compound, space group, system, lab value, theory, result
cesium gold rhodium iodide Cs2AuRhI6, Fm-3m, -, -, r2SCAN+rVV10, ΔE_f -0.80 eV per atom
Na2CrReO6, Fm-3m, -, -, r2SCAN+U, net magnetic moment μ 0.00 μ_B/atom
calcium platinum antimonide CaPtSb, Pnma, -, -, r2SCAN+rVV10, atomic volume 22.0 Å3/atom
cubic NO2, -, -, -, r2SCAN+D4, ΔE_f -0.21 eV per atom
CuAu-ordered AgInSe2, P-4m2, -, AgInSe2 (I-42d): volume = 27.00 Å³/atom (diffraction), r2SCAN+rVV10, atomic volume 27.5 Å3/atom
V2SiO4, Fd-3m, -, -, r2SCAN+U, calculated minimum direct band gap 2.41 eV
orthorhombic perovskite LaInO3, -, -, -, DFT (r2SCAN), calculated energy gap 3.50 eV
potassium rhenium hydride K2ReH6, Fm-3m, -, -, DFT (PBE), atomic volume 16.8 Å3/atom
MnOF2, C2/c, -, -, r2SCAN+U, atomic volume 11.1 Å3/atom
barium gadolinium gold selenide BaGdAuSe3, Cmcm, -, -, r2SCAN+rVV10, density 7.56 g/cm^3; energy above the convex hull of competing phases 3 meV atom⁻¹; E_coh 4.82 eV per atom
copper tantalum oxide CuTaO3, C2/m, -, -, "PET-MAD corrected by r2SCAN, by classical dynamics at 300 K", coefficient of linear thermal expansion (CLTE) at 300 K from MD simulations using a DFT-corrected machine-learning potential 1.9 10⁻⁶/K
KMgPO4, I-4, -, -, DFT (r2SCAN), net magnetic moment μ 0.00 μ_B/atom
LiLaTe2, R-3m, -, -, r2SCAN+rVV10, ΔE_f -1.59 eV per atom
Ge, F-43m, -, "Ge (Fd-3m): density = 5.33 g/cm³ (300 K), cohesive energy = 3.87 eV per atom (bulk 3D crystal)", DFT (r2SCAN), density 5.09 g/cm^3; E_coh 3.71 eV per atom; electronic density of states at the Fermi level N(E_F) 0.165 per eV per atom
MnP2O5F2, C2, -, -, hybrid DFT (HSE06), Heyd–Scuseria–Ernzerhof (HSE06) energy gap E_g 6.10 eV
rubidium telluride Rb2Te2, Immm, -, -, hybrid DFT (HSE06), calculated energy gap 0.84 eV
lead zirconium fluoride PbZrF6, Cmme, -, -, r2SCAN+rVV10, decomposition energy per F2 released 8.04 eV per molecule; relative mass loss Δm/m_0 for the first F2 release step 9.2 %
MgAlF5, Cm, -, -, hybrid DFT (HSE06), ΔE_f -3.63 eV per atom
Dy4Te3S4, C2/m, -, -, DFT (r2SCAN), ΔE_f -1.99 eV per atom
ZrGeSi, Fdd2, no spin, -, DFT (r2SCAN), ΔE_f -0.52 eV per atom
VICl2, P-1, -, -, r2SCAN+U, maximum on-site magnetic moment 1.79 Bohr magnetons; magnetization 0.00 T; min(E_non-FM) − E_FM -1 meV per magnetic atom
potassium vanadium oxide K3VO4, P213, -, -, DFT (r2SCAN), net magnetic moment μ 0.00 μ_B/atom
(ClO2)SbF6, P2/c, -, -, diffusion Monte Carlo on cohesion (with LDA's fixed nodes), diffusion Monte Carlo cohesive energy 3.01 eV per atom
yttrium bismuth thorium oxide YBiThO6, Imm2, -, -, DFT (r2SCAN), ΔE_f -2.73 eV per atom
Na4Si2As2O3, R32, -, -, DFT (r2SCAN), atomic volume 18.3 Å3/atom
lead manganese oxide PbMn19O20, P1, -, -, r2SCAN+U, maximum on-site magnetic moment 4.04 Bohr magnetons; magnetization 0.11 T; min(E_non-FM) − E_FM -116 meV per magnetic atom
CaZnOS, R3m, -, CaZnOS (P63mc): band gap = 3.7 eV (experimental value quoted from Sambrook et al. 2007), r2SCANh, calculated energy gap 3.59 eV
chromium boride Cr2B3, Cmcm, -, -, DFT (PBE), net magnetic moment μ 0.00 μ_B/atom
intermetallic LuMn5Bi6, R-3m, -, -, DFT (r2SCAN), net magnetic moment μ 1.67 μ_B/atom
CrAsO3, P-31c, -, -, r2SCAN+U+rVV10, density 4.50 g/cm^3; energy above the convex hull of competing phases -2 meV atom⁻¹
LiSn2P2, P-3m1, -, -, DFT (r2SCAN), density 4.42 g/cm^3; energy above the convex hull of competing phases 77 meV atom⁻¹; E_coh 3.17 eV per atom; electronic density of states at the Fermi level N(E_F) 0.29 per eV per atom
copper cobalt oxide CuCoO3, R32, -, -, r2SCAN+U, net magnetic moment μ 0.40 μ_B/atom